Simulation summary

Compound	Symmetry	Case	observed	Method	Remark	Result
V₂MnAg₂BaO₈	P3̄	-	-	the RPA on the spins' coupling (on r2SCAN+U's orbitals)	too small to rank the orders	lead of parallel spins by the RPA 0.0 meV per magnetic atom
Fe₉Mg₂Y	R3̄m	-	-	r²SCAN	-	net magnetic moment 1.84 μB per atom
Pd₇Ni₃	C2/m	-	-	r²SCAN	-	volume 13.9 Å³ per atom
MnCu₂SiTe₄	I4̄2m	-	-	r²SCAN	-	shear modulus 23 GPa; Young's modulus 60 GPa
Sn₂MnO₆	P4₂/mnm	-	-	r²SCAN	-	largest atomic moment 2.55 μB; magnetisation 0.35 T; lead of parallel spins over the best other order 3 meV per magnetic atom
K2SnAs2S6	P-3	-	band gap 1.89 eV (powder, diffuse reflectance)	HSE06 with spin-orbit coupling	-	computed band gap 1.94 eV
Ag₂CaSe₂	P3̄m1	-	-	r²SCAN	-	formation energy -0.99 eV per atom
orthorhombic ZnSiN₂	-	-	-	HSE	-	computed least direct gap 5.16 eV; density 4.90 g/cm³; energy above competing phases -184 meV/atom
CaMgNi4	F-43m	-	-	r²SCAN	-	bulk modulus 117 GPa
TaInBa₂O₆	Fm3̄m	-	-	r2SCAN+rVV10	-	net magnetic moment 0.00 μB per atom
LaTe₃	Cmcm	-	-	optB86b-vdW	-	volume 32.0 Å³ per atom
ZnRu₃Zr₈	P422	-	-	r²SCAN	-	formation energy -0.32 eV per atom
B1 CeN	-	-	bulk modulus 153 GPa (X-ray diffraction under pressure)	the RPA on the bulk modulus (on r2SCAN's orbitals)	-	bulk modulus by the RPA 173 GPa
PtFeSr₄O₈	Cmmm	-	-	HSE	-	computed least direct gap 0.93 eV; density 6.40 g/cm³; energy above competing phases 19 meV/atom
SnMnTl₂Te₄	I4̄2m	-	-	HSE	-	computed least direct gap 1.11 eV; computed band gap with spin-orbit coupling 0.92 eV; density 6.80 g/cm³; energy above competing phases -18 meV/atom
alpha-cristobalite GaPO₄	-	-	GaPO4 (P3121): band gap 7.1 eV	G0W0 with spin-orbit coupling	-	computed band gap 8.38 eV
Y₂P₄O₁₃	C222₁	-	-	r²SCAN	-	formation energy -2.91 eV per atom
Ga₂Mn₃Tm₃Si	P6̄2m	-	-	r²SCAN	-	density 8.08 g/cm³; energy above competing phases 8 meV/atom; states at Fermi level 0.44 per eV per atom
Pt2SnSb3	Pm	-	-	r²SCAN	-	net magnetic moment 0.00 μB per atom
Sc5Hf3N8	R-3m	-	-	r²SCAN	-	density 7.92 g/cm³; energy above competing phases -7 meV/atom; cohesive energy 7.00 eV/atom; states at Fermi level 0.20 per eV per atom
ZrTi3N4	Cmmm	-	-	r²SCAN	-	bulk modulus 282 GPa
Sr₂Tl₂O₅	Cmc2₁	-	-	HSE	-	computed band gap 2.19 eV
Bi₂TlF₇	P2₁/c	-	-	r2SCAN+rVV10	-	net magnetic moment 0.00 μB per atom
CrAl3	I4/mmm	compare: mixture	CrAl3 (phase not stated): formation enthalpy -12 kcal/mol, or -0.13 eV/atom (298 K)	LDA	-	volume in LDA 13.67 Å³ per atom; formation energy in LDA -0.121 eV per atom; largest moment on an atom in LDA 1.46 μB
Fe₂BaO₄	Cmc2₁	-	-	r²SCAN	-	shear modulus 32 GPa; Young's modulus 84 GPa
Ti₄ScN₅	R3̄m	-	-	r²SCAN	-	shear modulus 195 GPa; Young's modulus 475 GPa
Y3IrO6	R-3	-	-	r²SCAN	-	formation energy -3.05 eV per atom
WMgSrBaO₆	F4̄3m	-	-	r²SCAN	-	formation energy -3.02 eV per atom
CuSbSe	Pbcn	-	-	HSE	-	computed least direct gap 0.55 eV
CaRu2Ga3	Cmcm	-	-	r²SCAN	-	density 6.93 g/cm³; energy above competing phases 21 meV/atom; cohesive energy 4.29 eV/atom; states at Fermi level 0.46 per eV per atom
perovskite MgKF₃	Pm3̄m	gap: G0W0	-	G0W0@r2SCAN	-	computed least direct gap by G0W0, before the exciton 12.75 eV
V₂Tl₄O₇	P3̄m1	-	-	a fit to the RPA's screening (on r2SCAN's bands)	-	inverse range of the screening 1.25 Å⁻¹